At the HSE level, Pb4SSe2Te (R3m) (R3m order with 30% unlike pairs) shows a computed band gap of 0.9 eV.

At the GGA-PBEsol level, Cd3Hg2Zn3S8 (P3m1) (-1% uniaxial strain along [0001]) shows a computed band gap of 0.6 eV.

At the HSE level, Pd₄Ag₂ZnCd (P4/mmm, #123) shows a computed band gap of 0.0 eV.

At the HSE level, K₃Mg₂F₇ (I4/mmm, #139) (biaxial ε∥ = -1%, (001) plane) shows a computed band gap of 9.1 eV.

At the HSE12s level, TiZnIn (P6₃/mmc, #194) shows a computed band gap of 0.0 eV.

At the vdW-DF3-opt1 level, ordered NiGe₀.₅Si₀.₅ (P2₁, #4) shows a computed band gap of 0.0 eV.

At the HSE06@PBE level, BaAl2ZrO6 (P21/c) (-2.4% biaxial strain in the (001) plane) shows a computed band gap of 5.7 eV.

According to rev-vdW-DF2, Ti2VSSe5 (P3m1) (+1.5% shear strain between [11-20] and [1-100]) has a computed band gap of 0.0 eV.

At the optB88-vdW level, Hf3Rh2PdAl3 (P-62m) shows a computed band gap of 0.0 eV.

According to DD-PBE0, Mg₂LuSbO₆ (R3, #146) (at the lattice parameters of Mg₂ScSbO₆) has a computed band gap of 6.3 eV.

According to sX-LDA, TiSi2-type RuAl₂ (+1.2% uniaxial strain parallel to [010]) has a computed band gap of 0.2 eV. In experiments on unstrained RuAl2 (Fddd), the band gap is 0.3 eV (polycrystal, 95% dense, Arrhenius fit of resistivity above 500 K).

According to evGW@r2SCAN, InGa2TeSe2 (P3m1) (-1% biaxial strain in the (0001) plane) has a computed band gap of 1.6 eV.

According to HISS+SOC, La3In2Ga (P-3m1) (+1.6% biaxial strain in the (11-20) plane) has a computed band gap of 0.0 eV.

According to HSE12s, W3VCrN5 (R3m) (at 3 GPa) (remark: not the ground state) has a computed band gap of 0.0 eV.

According to optB88-vdW, CoIrGe2 (P21) has a computed band gap of 0.0 eV.

At the HSE06+D3(BJ) level, Hf₂NbSe₂Te₄ (P3m1, #156) shows a computed band gap of 0.0 eV.